Simulation summary

According to PBEsol0, KPd2H (space group #227) has a calculated bandgap energy of 1.53 eV.
According to B3LYP, AgCuTlInSe4 (space group #82) has a calculated bandgap energy of 0.37 eV.
At the GW (G₀W₀@HSE06) level, In2Ga2Al2SbAs5 (space group #1) shows a calculated bandgap energy of 1.39 eV.
According to r²SCAN, Mg4CuAg (space group P4/mmm) has a calculated bandgap energy of 0.00 eV.
At the HISS+SOC level, Sr2MgP2 (space group Cmc21) shows a calculated bandgap energy of 2.29 eV.
At the PBEsol+U level, Ca2CuO3 (space group #71) shows a calculated bandgap energy of 0.00 eV. Experiment gives it a band gap of 1.7 eV (electron spectroscopy).
At the HSEsol level, CaSb2ZrO6 (space group R3) shows a calculated bandgap energy of 4.39 eV.
At the LDA+SOC level, ZnTe (space group F-43m) (+2.4% uniaxial strain along [110], other dimensions held) shows a calculated bandgap energy of 0.60 eV. In the lab, unstrained ZnTe (F-43m) shows a band gap of 2.39 eV (2 K).
According to HISS+SOC, Rb5InC2O6F2 (space group #6) has a calculated bandgap energy of 4.69 eV.
At the SCAN level, In2AlN3 (space group #164) (-2.4% biaxial (0001) strain at constant perpendicular cell length) shows a calculated bandgap energy of 1.85 eV.
At the HSE06+D3 level, AgNCO (space group #11) shows a calculated bandgap energy of 4.48 eV.
According to HSE, GaAsO3 (space group #160) has a calculated bandgap energy of 4.42 eV.